strontium titanium oxide (Pm-3m) (lattice fixed to that of SrMnO$_{3}$) was studied in RPBE, where its K$_{0}$ equals 209 GPa. Measurements on unstrained SrTiO3 (perovskite, cubic, Pm-3m) find a bulk modulus of 174.1 GPa (298 K, adiabatic, from single-crystal elastic constants, ultrasonic pulse). Within PBEsol, Bi2RuAlO6 (R3) (on the lattice of Bi2RuFeO6) is found to have a density of states within about 0.2 eV of the Fermi energy of 0.463 states/eV per atom, a spin polarization ratio near the Fermi energy of -92.28 % and a highest spin moment of any atom of 0.730 μB. indium(III) antimonide (Pmmn) was studied in CHGNet 0.3.0 (machine-learned potential) (remark: doubtful: the cell is unstable against strain in DFT), where its arithmetic mean of the Voigt and Reuss shear moduli equals 4.21 GPa, its Young's modulus (Voigt–Reuss–Hill average) equals 12.10 GPa, its Poisson's ratio from the Hill-averaged bulk and shear moduli equals 0.438, its polycrystalline longitudinal elastic wave velocity v$_{l}$ equals 2.387 km s⁻¹, its polycrystalline transverse sound velocity equals 0.794 km s⁻¹ and its Debye temperature derived from elastic moduli equals 87.11 K. In the lab, InSb (F-43m) shows a Poisson's ratio of 0.298 (isotropic average of measured elastic constants), a longitudinal speed of sound of 3.59 km/s (293 K) and a transverse speed of sound of 1.91 km/s (293 K). In the lab, InSb (sphalerite, F-43m) shows a Debye temperature of 204 K (300 K). In the lab, InSb (zincblende, F-43m) shows a shear modulus of 24.2 GPa (isotropic polycrystal average) and a Young's modulus of 61.9 GPa (isotropic polycrystal average). NbS$_{2}$Cl$_{2}$ (C2/m) (under uniaxial strain of -1.2% in the [001] direction) was studied in PBE+D3(BJ), where its E(ε) − E(0) equals 0.341 meV per atom and its uniaxial stress (+ tensile, − compressive) equals -0.273 GPa. Within PW91, RuSi$_{2}$ (Fm-3m) is found to have a volume per atom of 15.6 Å³/atom. ZnPdMg$_{2}$ (P4/mmm) (-3% axial strain along [110] at fixed cross-section) was studied in r2SCAN (remark: doubtful), where its mean magnitude of the group velocity on the Fermi surface equals 9.887 10⁵ m/s. Within GFN1-xTB (tight binding), rutile titania ((001) in-plane biaxial strain of +0.5%) is found to have an E(ε) − E(0) of 0.330 meV per atom and a mean in-plane stress σ$_{∥}$ (positive = tensile) of 1.134 GPa. Within LDA, boron phosphide (P6$_{3}$/mmc) (remark: without LO-TO splitting) is found to have a highest Γ-point phonon frequency of 995 cm⁻¹. Experiment gives BP (zinc blende, F-43m) a highest zone-centre phonon of 794 cm⁻¹ (300 K, Raman scattering). Within SevenNet-l3i5 (machine-learned potential), NbTaK$_{2}$O$_{6}$ (Pmm2) is found to have a formation energy from the elements of -2.56 eV/atom. ReMoW$_{2}$S$_{8}$ (Cm) was studied in PBE+D3(BJ), where its a-axis lattice constant equals 24.76 angstrom, its b-axis length equals 3.144 angstrom, its lattice constant c equals 5.454 angstrom, its volumetric mass density equals 7.268 g/cm³, its average nearest-neighbor distance equals 2.396 angstrom and its lattice angle β of the conventional cell equals 102.7 degrees. Within WC, NbTiSiGe (Pmmm) is found to have a density of states within about 0.2 eV of the Fermi energy of 0.557 states/eV per atom. Within PET-MAD-S 1.6 (machine-learned potential), Mg2Zn2SeTe3 (Pmm2) (+1.8% shear strain between [001] and [010]) is found to have a min. optical phonon freq. at Γ (imag. as negative) of 49.23 cm⁻¹.